NaTlCaLu4O8 (No. 13) was studied in HSE06, where its calculated least direct gap equals 4.56 eV. A (10-12)-oriented surface of HfSe (No. 187) was studied in r2SCAN, where its surface energy equals 1.42 J/m². Ta2NbOs2 (No. 139) was studied in r2SCAN, where its calculated band gap equals 0.00 eV. Within DD-r2SCANH with spin-orbit coupling, Si5As6O25 (No. 2) is found to have an excess of the least direct gap over the band gap by DD-r2SCANH of 0.00 eV. Within PBEsol, a (1 1 0)-oriented surface of Ti2ReAl (No. 225) is found to have a work function of 4.55 eV. Cs2MgCl4 (No. 139) was studied in r2SCAN+rVV10, where its formation energy equals -2.35 eV per atom. La2AlMoO6 (No. 14) was studied in r2SCAN+U, where its calculated band gap equals 3.07 eV. Mg2IrB2 (P4/mbm) was studied in r2SCAN, where its bulk modulus equals 152 GPa. Within r2SCAN, a (1 0 0)-oriented surface of LiCu3AlSbO6 (No. 5) is found to have an ionization potential of 4.89 eV. La10Al2N5 (P4/mmm) was studied in PBEsol, where its formation energy equals -0.94 eV per atom. Measurements on Ag2MoO4 (Fd-3m) find an optical gap of 3.38 eV (the highest of five samples, the lowest being 3.30 eV, at an unstated temperature, by diffuse reflectance, on a powder). Within HSE06, Ag2MoO4 (No. 63) is found to have a calculated least direct gap of 3.49 eV and a calculated band gap with spin-orbit coupling of 3.37 eV. The (101) surface of Ti2MnAl (Pmma) (no spin) was studied in r2SCAN, where its surface energy equals 2.24 J/m². TaSi2P2SeS (No. 62) was studied in r2SCAN, where its calculated band gap equals 0.12 eV. Au7Hg (No. 139) was studied in r2SCAN, where its net magnetic moment equals 0.00 μB per atom. Within r2SCAN+rVV10, Hf2Tl3BBi2 (P-3m1) is found to have a volume of 25.3 Å³ per atom. Ta3W12ReN24 (No. 162) was studied in r2SCAN, where its shear modulus equals 197 GPa and its Young's modulus equals 477 GPa. Within HSE06, Li2MgGa4Te8 (P1) is found to have a calculated band gap of 2.32 eV. A (0 0 1)-oriented surface of CoTe3 (No. 58) (no spin) was studied in r2SCAN+rVV10, where its work function equals 4.78 eV. Measurements on CaSe (Fm-3m) find a formation enthalpy of -383.1 kJ/mol (powder, 298.15 K, recalculated from old calorimetry, sample of doubtful quality, solution calorimetry). Within r2SCAN, CaSe (R-3m) is found to have a formation energy of -2.27 eV per atom. Within r2SCAN+rVV10, Sc2S3 (P21/m) is found to have a shear modulus of 29 GPa and a Young's modulus of 73 GPa. The (0001) surface of IrTe2 (P-3m1) (slab: large) was studied in r2SCAN, where its adsorption energy of O by r2SCAN equals 1.89 eV, its adsorption energy of OOH by r2SCAN equals 4.13 eV and its adsorption energy of O less that of OOH by r2SCAN equals -2.24 eV. ZnGa3TiN5 (P1) was studied in r2SCANh, where its calculated least direct gap equals 3.55 eV, its density equals 5.65 g/cm³ and its energy above competing phases equals 48 meV/atom. Within r2SCAN+D4, SbTe2 (P3m1) is found to have a shear modulus of 17 GPa and a Young's modulus of 42 GPa. Within r2SCAN+U, Li2FeO3 (No. 12) is found to have a largest atomic moment of 3.24 μB, a magnetisation of 0.00 T and a lead of parallel spins over the best other order of -59 meV per magnetic atom. CdAu2O4 (I41/a) was studied in r2SCAN, where its volume equals 12.7 Å³ per atom. A (10-11)-oriented surface of Ba2Pd9Hg (No. 187) was studied in r2SCAN+rVV10, where its surface energy equals 1.37 J/m². Within r2SCAN+rVV10, Be7P3ON9 (No. 25) is found to have a hole self-trapping energy of 0.07 eV and a depth of the self-trapped hole's level of 1.02 eV. Pb26BeS27 (No. 156) was studied in r2SCAN+rVV10, where its density equals 7.35 g/cm³, its energy above competing phases equals 26 meV/atom and its cohesive energy equals 3.75 eV/atom. A (01-14)-oriented surface of Mg5InBi4 (No. 164) was studied in r2SCAN+rVV10, where its work function equals 4.14 eV. KCuHfSe3 (No. 11) was studied in r2SCAN, where its shear modulus equals 21 GPa and its Young's modulus equals 52 GPa. Within r2SCAN, a (1 0 0)-oriented surface of Pd6PtAu2Hg9 (No. 65) is found to have a work function of 4.56 eV. InCr6Te8 (No. 164) was studied in r2SCAN, where its bulk modulus equals 56 GPa.